crystal	space group	case	method	result	measured
Hf3ZrO8	#38	in the unit cell of Hf3TiO8	PBEsol	calculated bandgap 4.4 eV	-
cubic perovskite lead metagermanate	-	-	SevenNet-0+D3(BJ) (machine-learned potential)	volume per atom 12 Å³ per atom	PbGeO3 (R-3): volume 17.08 Å³/atom (293 K, diffraction)
Y6ScGaN8	#12	-	PET-OMAD-S (machine-learned potential)	formation enthalpy -1.6 eV per atom	-
PtCrO2	#12	-	PBE	volume per atom 11 Å³ per atom	-
CuAu-I-type Ga2AsSb	-	-	PBEsol	volume per atom 26 Å³ per atom	-
Li6CoCl8	Fm-3m	-	r²SCAN	total magnetic moment per atom 0.2 μ_B/atom	-
potassium fluoride (KF)	#225	+2% strain applied along the [001] axis	GW (G0W0@LDA)	calculated minimum direct energy gap 10.12 eV	unstrained KF (Fm-3m): band gap 10.9 eV
molybdenum diselenide (MoSe2)	-	2D slab, in the unit cell of NbSe2	PBEsol	ionisation energy 5.4 eV	-